Computed values

HSE06 gives tetragonal LiO2Y [I41/amd] an average volume per atom of 13 Å^3/atom. As measured, LiO2Y (P21/c) has a volume of 12.87 Å³/atom (diffraction).
PBE predicts that B2Ge3O9 [C2] has a net magnetization of 0.0 μB/atom.
PBE predicts that B3Ir3Tm [P63/m] has a shear modulus of 77 GPa and a modulus of elasticity in tension of 198 GPa.
r²SCAN+rVV10 gives AsMnNi [P4/nmm] a site magnetic moment (max.) of 3.75 Bohr magnetons, a magnetization of 0.00 T, a magnitude of the spin polarization at the Fermi level of 0.0 % and an energetic preference for ferromagnetism over the lowest-lying alternative ordering of -55 meV per magnetic atom.
r2SCAN gives Fe5HfS8 [R-3m] a mass density of 4.63 g/cm3, a signed distance to the hull of all other phases (positive above) of 35 meV/atom, an E_coh per atom of 4.59 eV atom⁻¹ and a DOS at the Fermi level of 0.36 per eV per atom.
PBE predicts that Ni2Pd5Pt5Si6 [Amm2] has an average volume per atom of 14 Å^3/atom.
PBEsol+DMFT at 600 K, paramagnetic gives CoCrLi2O4 [Imma] a largest equal-time local moment along one axis in DMFT of 3.73 Bohr magnetons, a largest persistent on-site moment along one axis in the paramagnetic DMFT solution of 3.7 Bohr magnetons and a paramagnetic bandgap E_g calculated with DMFT of 2.1 eV.
r²SCANh gives NbS4Tl3 [I-43m] a net magnetization of 0.0 μB/atom.
r²SCAN+rVV10 predicts that CsMnFeTe3 [C2221] has an average volume per atom of 34 Å^3/atom.
r²SCAN+U predicts that CsNiMnF6 [Imma] has a largest altermagnetic splitting between spin-up and spin-down bands of 0.05 eV, an average AM spin splitting of 0.008 eV and an energy of the lowest non-altermagnetic order relative to the lowest altermagnetic order of 0.0 meV per magnetic atom.
r2SCAN predicts that gamma-AlLiO2 has a mass density of 2.63 g/cm3, a signed distance to the hull of all other phases (positive above) of 14 meV/atom and an E_coh per atom of 5.67 eV atom⁻¹. As measured, AlLiO2 (P41212) has a density of 2.56 g/cm³ (γ-NaAlO2 type).
r²SCAN+rVV10 predicts that RbCaCl3 [P4/mmm] has an average volume per atom of 28 Å^3/atom.
r²SCAN+rVV10 gives AgAuI6Rb2 [C2/m] an average volume per atom of 40 Å^3/atom.
PBE predicts that Ce2Co6Sc [P-3m1] (NM calculation) has a shear modulus of 40 GPa and a modulus of elasticity in tension of 110 GPa.
PBE0 gives F6FeKRb2 [Fm-3m] an average volume per atom of 18 Å^3/atom. Experiment gives F6FeKRb2 (Fm-3m) a volume of 17.44 Å³/atom (293 K, diffraction).
r2SCAN predicts that GaRu4SbW2 [P4/mmm] (along: 0 0 1) has a theoretical tensile strength along c of 37.0 GPa and an elongation at peak tensile stress of 40 %.